GGA-PBE run on Cu2InAlO4 [R-3m], +2% uniaxial strain along [0001] finished: calculated minimum direct band gap = 1.266 eV
GGA-PBE run on guanajuatite (bismuth triselenide) finished: calculated minimum direct band gap = 0.949 eV [experiment: Bi2Se3 (trigonal layered, R-3m): band gap = 0.2 eV (optical measurement)]
HSE06@PBE run on ordered Mg0.5Zn0.5Se [P6_3mc] finished: calculated minimum direct band gap = 2.491 eV
HSE06@PBE run on MoWO6 [Amm2], -1.6% biaxial strain in the (001) plane finished: calculated minimum direct band gap = 3.200 eV
GGA-PBE run on ordered Sc0.8In0.2N [C2/m], uniaxial [100] strain of +2%, laterally clamped finished: calculated minimum direct band gap = 1.326 eV
PBEsol+SOC run on diamond cubic silicon [Fd-3m] finished: calculated minimum direct band gap = 2.478 eV [experiment: smallest direct gap = 3.29 eV (single crystal, 300 K, low-field Schottky-barrier electroreflectance)]
r2SCAN+D3(BJ) run on ordered AlSe0.5S0.5, two-dimensional structure finished: calculated minimum direct band gap = 3.043 eV
HSE06@PBE run on Na3SrYSe4 [P-43m] finished: calculated minimum direct band gap = 3.394 eV
GGA-PBE run on La2GaAlO6 [R-3] finished: calculated minimum direct band gap = 4.379 eV
r2SCAN meta-GGA run on ordered Mg0.5Hg0.5F2 [Cmmm], +1.6% equibiaxial strain in (100) finished: calculated minimum direct band gap = 2.844 eV
r2SCAN meta-GGA run on MgTaNbO6 [P-42_1m], (100)-plane biaxial strain: +3%, cell clamped out of plane finished: calculated minimum direct band gap = 2.673 eV
PBEsol0 run on ordered PbSe0.5Te0.5 [P3m1] finished: calculated minimum direct band gap = 1.982 eV [experiment: PbSe0.5Te0.5 (alloy, Fm-3m): band gap = 0.3 eV (300 K, optical gap)]
DFT-LDA run on ordered Sc0.5Al0.5N [P4/mmm], -1% equibiaxial strain in (110) finished: calculated minimum direct band gap = 0.576 eV
HSE06@PBE run on HgSO4 (mercuric sulfate) [F-43m], P = 2 GPa finished: calculated minimum direct band gap = 4.097 eV
GGA-PBE run on Si3Ge2Sn [Imm2] finished: calculated minimum direct band gap = 0.284 eV
PBE0@PBE run on Nb2O5 (niobia) [P2/m] finished: calculated minimum direct band gap = 4.974 eV [experiment: Nb2O5 (orthorhombic, Pbam): band gap = 3.5 eV]